First-principles data

rutile SnO2 (space group P42/mnm), (001) surface, 4.9 Å film by HSE06@PBE -> ionisation energy 7.65 eV; vs experiment: SnO2 (rutile, P42/mnm): ionisation energy 8.5 eV
Cu3Al (space group Pmmn) by PBE+D4 -> density of states N(E) averaged over approximately EF ± 0.2 eV 0.321 states/eV per atom
MgPbO2 (space group P4mm) by rVV10 -> volume per atom 18.1 Å^3/atom
H1 Mo1 V1 (space group Cm), (010) surface, slab thickness = 6.3 Å by PBE -> film thickness measured between the outermost atomic centers 5.400 Å, min. internuclear distance 1.752 Å
S1 Se1 Sn1 (space group Pm), 2D slab, 1L nanosheet by HSE06@PBE -> calculated direct band gap 1.643 eV
ScSbSTe2 (space group Cm), sheet, 1 layer by LDA (remark: doubtful) -> ionisation energy 5.28 eV
C5 Mo2 Nb1 W2 (space group P3m1), Mn incorporated on the W sublattice (MnW) (site 2 of 2), 1 in every 8 substituted by PBEsol -> density of states N(E) averaged over approximately EF ± 0.4 eV 0.297 states/eV per atom
Co1 Rh1 (space group P-6m2) by WC -> calculated energy gap 0.00 eV
In3 Lu1 (space group Pm-3m), (111) surface, slab thickness = 5.2 Å by PBEsol -> mean nearest-neighbour distance 3.018 Å, film thickness measured between the outermost atomic centers 2.874 Å, min. internuclear distance 3.003 Å
Mg3Au (space group P63/mmc), (0001) surface, 12.9 Å film by PET-OMAD-S (machine-learned potential) -> surface formation energy 0.88 J/m²
C1 Nb1 (space group P6₃/mmc), (10-10) surface, slab thickness = 10.7 Å by MACE-MPA-0 (machine-learned potential) -> surface formation energy 2.29 J/m²; vs experiment: C1 Nb1 (Fm-3m): mean surface energy 2.35 J/m²
ε-InSe, 2D slab, 1L nanosheet by HSE06@PBE -> conduction band minimum below the vacuum level 4.07 eV; vs experiment: InSe (layered, R3m): electron affinity 4.45 eV (few layers)
Bi1 Sb1 Se1 Te2 (space group Cm), (010) surface, slab thickness = 4.2 Å by PBEsol -> mean nearest-neighbour distance 2.712 Å, film thickness measured between the outermost atomic centers 4.191 Å, min. internuclear distance 2.609 Å
Zn3MoN4 (space group Pmn21) by PBEsol -> enthalpy of formation -0.27 eV atom⁻¹
As2 Ga2 In3 P3 (space group Cm), S incorporated on the P sublattice (SP) (site 3 of 3), 1 in every 9 substituted by PBE+D3(BJ) -> calculated largest energy gap near the Fermi level 0.228 eV, calculated ε(lowest unoccupied) − ε(highest occupied) 0.000 eV
Cs4 Se5 Te1 (space group Cm) by PBE -> average distance from Te to the nearest atom 2.586 Å, average distance from Se to the nearest atom 2.481 Å
Mo1 Se1 Te1 (space group P6₃mc), P incorporated on the Te sublattice (PTe), 1 in every 8 substituted by rev-vdW-DF2 -> a-axis length 3.407 Å, unit-cell parameter c 13.29 Å, average distance from the dopant site to its 3 nearest neighbors 2.422 Å, relative change in mean atomic volume -2.052 %
Bi4 S1 Se3 Te2 (space group C2/m), 2D slab, 1L nanosheet by PET-MAD-S 1.6+D3(BJ) (machine-learned potential) -> cleavage energy 0.33 J/m²
rock-salt SnTe (space group Fm-3m), P incorporated on the Te sublattice (PTe), 1 in every 16 substituted by PBEsol -> a-axis length 6.225 Å, average distance from the dopant site to its 6 nearest neighbors 2.883 Å, relative change in mean atomic volume -2.489 %
Au2 Cs1 Rb1 Se2 (space group Amm2), (010) surface, slab thickness = 14.3 Å by HSE06@PBE -> conduction band minimum below the vacuum level 2.25 eV
NbW2Si6 (space group C2/m), (001) surface, 18.1 Å film by LDA -> density of states N(E) averaged over approximately EF ± 0.2 eV 0.385 states/eV per atom
NaLaTi2O6 (space group I-42m), Ca substituting for Na, 1 in 4 by r2SCAN (remark: doubtful: the moment doesn't fit the electron count, so bands are partly filled on this k-mesh) -> total spin magnetic moment of the cell 0.551 Bohr magnetons, highest spin magnetic moment among all atomic sites 0.068 Bohr magnetons
Al3 Pd5 (space group Pbam), neutral Pd vacancy (VPd) (next to 5 Al and 7 Pd), 32-atom host supercell, Al-rich regime by PET-OMat-S (machine-learned potential) -> energy of formation 0.22 eV
Al9 Ba1 Fe1 Ni1 (space group P-6m2) by PBEsol -> density of states N(E) averaged over approximately EF ± 0.4 eV 0.279 states/eV per atom
C1 Hf4 N2 (space group I-4m2), O incorporated on the N sublattice (ON) (site 1 of 2), 1 in every 10 substituted by MACE-MPA-0 (machine-learned potential) -> substitution energy -1.72 eV
In1 Li1 O2 (space group R-3m) by MACE-MPA-0 (machine-learned potential) -> volume per atom 11.3 Å^3/atom
Cd1 O1, (001)-oriented film, t ≈ 7 Å, outermost Cd atoms replaced with Mn by revPBE -> density of states N(E) averaged over approximately EF ± 0.2 eV 0.067 states/eV per atom, spin polarisation near the Fermi level 99.35 %, highest spin magnetic moment among all atomic sites 4.434 Bohr magnetons
C4 Si3 Ti1 (space group P3m1), (11-20) surface, slab thickness = 7.8 Å by HSE06 -> calculated direct band gap 1.521 eV
MgAl (space group R-3m), (11-20) surface, 9.1 Å film by EAM (force field) -> surface formation energy 0.71 J/m²
Se2 Sn1 Sr1 (space group R-3m) by LAK (remark: doubtful: it includes the strain energy of another functional's geometry) -> enthalpy of formation -1.26 eV atom⁻¹
Br3 Cr2 I3, 2D slab by HSE06 -> magnetic moment 0.75 Bohr magnetons per atom
Ga1 In4 P5 (space group Imm2), (100) surface, slab thickness = 4.1 Å by PBEsol -> ionisation energy 5.43 eV